Simulation summary

Li3LaS3 (space group R-3)
functional: r²SCAN
V/N: 21.3 Å³ per atom

Nb21S8 (space group I4/m)
functional: r²SCAN
modulus of elasticity in shear: 82 GPa
elastic modulus (E): 216 GPa

Ba3SiS5 (space group Pnma)
functional: r²SCAN
net magnetization: 0.00 μ_B/atom

Zn2SnSiAs4 (space group I-4)
functional: r²SCAN
formation enthalpy: -0.26 eV/atom

orthorhombic perovskite SmFeO3
functional: r²SCANh
remark: 4f levels left out
Eg (r2SCANh): 3.06 eV
offset of the lowest direct bandgap above the fundamental bandgap with the r2SCANh hybrid functional: 0.00 eV
experiment: optical gap = 2.06 eV

Ca3Ni2H9 (space group P-3m1)
functional: r²SCAN
mass of H2 liberated in step 1 per unit mass of starting material: 0.41 %

α-Li3BO3
functional: HSE06
calculated Eg (direct): 7.35 eV

La3Th3Si4 (space group Amm2)
functional: the RPA on the volume (on r²SCAN's orbitals)
RPA atomic volume: 26.09 Å³ per atom

HfV2O6 (space group P42/mnm)
functional: r²SCAN+U
crystallographic density Dx: 6.49 g/cm³
formation energy with respect to competing phases: 51 meV atom⁻¹

LiMn(CO3)2 (space group P-1)
functional: HSE06
highest magnetic moment on any atom: 3.38 μB
saturation magnetization: 0.00 T
energy of the lowest non-ferromagnetic order relative to the ferromagnetic state: -6 meV per magnetic atom

AgZn2GaSe4 (space group I-42m)
functional: HSE06
calculated Eg: 1.77 eV

AlSb (space group F-43m)
functional: r²SCAN+rVV10
V/N: 29.2 Å³ per atom
experiment: volume = 28.86 Å³/atom (diffraction)

ZnVO3 (space group C2/c)
functional: r²SCAN+U
V/N: 10.8 Å³ per atom

Na3PdIn3O8 (space group R-3m)
functional: r²SCAN
V/N: 12.8 Å³ per atom

CdSn2As2 (space group R-3m)
functional: HSE06 with spin-orbit coupling
calculated Eg: 0.00 eV

Hg4SeS3 (space group Pmn21), (230) surface
functional: r²SCAN+rVV10
remark: perhaps lowered by a distortion
specific surface energy: 0.27 J/m^2

(210) Fe9Co7 surface (space group Pm-3m)
functional: r²SCAN
specific surface energy: 2.94 J/m^2

galena (PbS) (space group Fm-3m)
functional: HSE06
calculated Eg (direct): 0.87 eV
experiment: smallest direct gap = 0.41 eV (rocksalt, 300 K, direct)

Al4SiC4 (space group Pnma)
functional: r²SCAN
crystallographic density Dx: 3.04 g/cm³
formation energy with respect to competing phases: 32 meV atom⁻¹
cohesive energy: 5.70 eV/atom
experiment: Al4SiC4 (hexagonal, P63mc): density = 3.03 g/cm³

inverse spinel NiAl2O4 (space group Imma)
functional: r²SCAN+U
net magnetization: 0.00 μ_B/atom

Cr2(PO4)(P2O7) (space group C2/c), (100) facet
functional: r²SCAN
specific surface energy: 0.36 J/m^2

G-phase Sc6Co16Si7
functional: r²SCAN
V/N: 12.6 Å³ per atom

CaAl2O4 (space group C2221)
functional: G0W0 from r²SCAN
offset of the lowest direct bandgap above the fundamental bandgap in one-shot GW before excitonic corrections: 0.02 eV

AgAsTeO6 (space group P-31c)
functional: r²SCAN
crystallographic density Dx: 5.82 g/cm³
formation energy with respect to competing phases: -27 meV atom⁻¹
cohesive energy: 3.77 eV/atom

Ni6AlSn (space group P4/mmm), compare: elements
functional: GGA-PBEsol
PBEsol equilibrium volume: 11.67 Å³ per atom
E_f (PBEsol): -0.320 eV/atom
maximum local magnetic moment (PBEsol): 0.23 μB

ZnAl2Se2S2 (space group C2)
functional: r²SCAN
calculated Eg: 3.01 eV

InAl3As4 (space group P-43m)
functional: r²SCAN
V/N: 24.1 Å³ per atom

alpha-MoSi2 (space group I4/mmm), temperature: 300
functional: Boltzmann equation in r²SCAN
average relative linewidth ⟨Γ/ω⟩ at 300 K from the r2SCAN phonon Boltzmann equation: 0.20 %
wave-like tunneling fraction of the lattice thermal conductivity at 300 K from the Boltzmann transport equation with r2SCAN: 0.00 %

(0001) Ni3Ti-type TiPd3 surface
functional: r²SCAN
specific surface energy: 1.72 J/m^2

(112) NdPtAl3 surface (space group I4mm)
functional: r²SCAN+rVV10
specific surface energy: 1.55 J/m^2

HgGeS (space group P21/m)
functional: r²SCAN+rVV10
formation enthalpy: -0.12 eV/atom

GdCoAl4 (space group Pmma)
functional: r²SCAN+DMFT at 600 K with a fixed double counting, paramagnetic
band gap of the paramagnetic state from DMFT: 0.0 eV
DMFT mass enhancement: 1.09
DMFT electronic specific heat coefficient per formula unit: 4.6 mJ/(mol K²)
maximum DMFT instantaneous local moment √⟨m_z²⟩: 1.28 μB
max. long-lived local moment mz (DMFT, PM phase): 0.04 μB